First-principles data

## triclinic HgZn2In4Se9 (P1, triclinic)
r²SCAN+rVV10 results
elastic shear modulus: 19 GPa
modulus of elasticity in tension: 48 GPa

## Ca3AsN (Pnma)
DFT (r2SCAN) results
elastic shear modulus: 50 GPa
modulus of elasticity in tension: 119 GPa

## orthorhombic TiNbAs (Pnma, orthorhombic)
DFT (r2SCAN) results
elastic shear modulus: 89 GPa
modulus of elasticity in tension: 227 GPa

## Mn5Cu3 (P4/mmm)
DFT (r2SCAN) results
elastic shear modulus: 56 GPa
modulus of elasticity in tension: 140 GPa

## Cu7NiAl8S16 (P-4m2)
DFT-PBEsol results
elastic shear modulus: 35 GPa
modulus of elasticity in tension: 93 GPa

## tetragonal Ca4P2Te (I-42d, tetragonal)
DFT (r2SCAN) results
elastic shear modulus: 28 GPa
modulus of elasticity in tension: 69 GPa

## tetragonal Sc2V2SnGe (I4mm, tetragonal)
DFT-PBEsol results
elastic shear modulus: 35 GPa
modulus of elasticity in tension: 95 GPa

## monoclinic Ba3ZrMo2O9 (C2, monoclinic)
r²SCAN+U results
elastic shear modulus: 97 GPa
modulus of elasticity in tension: 243 GPa

## AgMnVSe4 (Imma)
r²SCAN+U results
elastic shear modulus: 15 GPa
modulus of elasticity in tension: 42 GPa

## tetragonal AgGaO2 (I-42d, tetragonal)
DFT (r2SCAN) results
elastic shear modulus: 15 GPa
modulus of elasticity in tension: 43 GPa

## ZrFeRu2B2 (P-6m2)
DFT (r2SCAN) results
elastic shear modulus: 81 GPa
modulus of elasticity in tension: 212 GPa

## cubic Fe2CoGe (F-43m, cubic)
DFT (r2SCAN) results
elastic shear modulus: 76 GPa
modulus of elasticity in tension: 201 GPa

## hexagonal NiO (P63/mmc, hexagonal)
r²SCAN+rVV10 results
elastic shear modulus: 90 GPa
modulus of elasticity in tension: 238 GPa
expt.: NiO (Fm-3m): shear modulus 90.77 GPa (single crystal, 298 K), Young's modulus 231.9 GPa (single crystal, 298 K)

## orthorhombic Ti5Fe6Ga (Cmmm, orthorhombic)
DFT (r2SCAN) results
elastic shear modulus: 114 GPa
modulus of elasticity in tension: 289 GPa

## cubic Ba2ThGeO6 (Fm-3m, cubic)
DFT (r2SCAN) results
elastic shear modulus: 70 GPa
modulus of elasticity in tension: 182 GPa

## α-Zn3V2O8
DFT (r2SCAN) results
elastic shear modulus: 52 GPa
modulus of elasticity in tension: 138 GPa

## triclinic Au3HSe2O8 (P-1, triclinic)
DFT (r2SCAN) results
elastic shear modulus: 7 GPa
modulus of elasticity in tension: 19 GPa

## tetragonal Li18Rh4Be3H15 (I4mm, tetragonal)
DFT (r2SCAN) results
elastic shear modulus: 41 GPa
modulus of elasticity in tension: 96 GPa

## orthorhombic Ti5Co2NiC5 (Pmma, orthorhombic)
DFT-PBEsol results
elastic shear modulus: 143 GPa
modulus of elasticity in tension: 357 GPa

## TlCuO2 (R-3m)
DFT (r2SCAN) results
elastic shear modulus: 21 GPa
modulus of elasticity in tension: 60 GPa

## VNiSi (P-62m)
DFT (r2SCAN) results
elastic shear modulus: 125 GPa
modulus of elasticity in tension: 307 GPa

## rhombohedral CrTiN2 (R-3m, rhombohedral)
DFT (r2SCAN) results
elastic shear modulus: 193 GPa
modulus of elasticity in tension: 472 GPa

## trigonal Li7CdMn6Se7Br7 (P3, trigonal)
r²SCAN+U+rVV10 results
elastic shear modulus: 10 GPa
modulus of elasticity in tension: 27 GPa

## Ca2FeN3 (C2/c)
DFT (r2SCAN) results
elastic shear modulus: 52 GPa
modulus of elasticity in tension: 133 GPa

## monoclinic Mn4W2O9 (Cc, monoclinic)
r²SCAN+U results
elastic shear modulus: 57 GPa
modulus of elasticity in tension: 153 GPa

## CuVO3 (Im-3)
DFT (r2SCAN) results
elastic shear modulus: 111 GPa
modulus of elasticity in tension: 288 GPa

## rhombohedral Ir2Si3Te3 (R-3, rhombohedral)
r²SCAN+rVV10 results
elastic shear modulus: 78 GPa
modulus of elasticity in tension: 192 GPa

## tetragonal Pd7RhSe8 (P-4, tetragonal)
DFT (r2SCAN) results
elastic shear modulus: 24 GPa
modulus of elasticity in tension: 66 GPa

## LaNi3Sb2O12 (P-3)
DFT (r2SCAN) results
elastic shear modulus: 66 GPa
modulus of elasticity in tension: 175 GPa

## orthorhombic CrSeAt (Pmmn, orthorhombic)
r²SCAN+rVV10 results
elastic shear modulus: 20 GPa
modulus of elasticity in tension: 49 GPa

## WMn (Pm-3m)
DFT (r2SCAN) results
elastic shear modulus: 60 GPa
modulus of elasticity in tension: 163 GPa

## hexagonal VMo3N4 (P63mc, hexagonal)
DFT (r2SCAN) results
elastic shear modulus: 187 GPa
modulus of elasticity in tension: 466 GPa